Task: estimate the SCAN result for AlNbO4 (space group F-43m).
Answer: mean atomic volume 23.8 Å3/atom

Task: estimate the rVV10 result for ordered GaTe0.5S0.5 (space group P63mc) (under 1 GPa).
Answer: mean atomic volume 26.2 Å3/atom

Q: What does GGA-PBEsol give for CaB2Te4 (space group Cccm)?
A: The mean atomic volume is 25.6 Å3/atom.

Q: What does optB86b-vdW give for Fe2Ni2Tl (space group R-3m)?
A: The mean atomic volume is 13.3 Å3/atom.

Q: What does r2SCAN+D3(BJ) give for rhombohedral KNbO3 (space group R3m) (+1% biaxial strain in the (11-20) plane)?
A: The mean atomic volume is 13.0 Å3/atom.
Measurements on unstrained KNbO3 (P4mm) find a volume of 12.98 Å³/atom (diffraction).

Q: What does PET-OMat-S+D3(BJ) (machine-learned potential) give for ordered In0.75Al0.25Sb (space group Pm)?
A: The mean atomic volume is 33.5 Å3/atom.

Task: estimate the SevenNet-0 (machine-learned potential) result for Pb5Se4Te (space group C2/m) (-0.75% uniaxial strain along [001]).
Answer: mean atomic volume 31.1 Å3/atom

Task: estimate the BLYP result for Pb2CdSnSe4 (space group R3m).
Answer: mean atomic volume 31.3 Å3/atom

Q: What does PBEsol+D3(BJ) give for Ca2MgS3 (space group P-3m1)?
A: The mean atomic volume is 20.1 Å3/atom.

Q: What does PET-MAD-S 1.6 (machine-learned potential) give for Ge5HfN8 (space group R-3m)?
A: The mean atomic volume is 10.5 Å3/atom.

Task: estimate the MACE-MPA-0 (machine-learned potential) result for MgIn2O4 (space group Cmcm).
Answer: mean atomic volume 12.0 Å3/atom

Q: What does GGA-PBEsol give for BiCuOS (space group P4/nmm)?
A: The mean atomic volume is 15.6 Å3/atom.

Q: What does r²SCAN give for TaNbCo4Al6 (space group I4/mmm)?
A: The mean atomic volume is 13.0 Å3/atom.

Q: What does HSE give for GePb4C (space group Cm)?
A: The mean atomic volume is 29.9 Å3/atom.

Task: estimate the MACE-MPA-0 (machine-learned potential) result for NbAu5 (space group Cmmm) (-0.8% uniaxial strain along [001]) (remark: doubtful: it relaxed to a cell whose proportions differ from the given one's by over 8%).
Answer: mean atomic volume 18.1 Å3/atom

Task: estimate the r2SCAN+D3(BJ) result for RbTlCuAuI4 (space group C2) (+1% uniaxial strain along [100]).
Answer: mean atomic volume 37.9 Å3/atom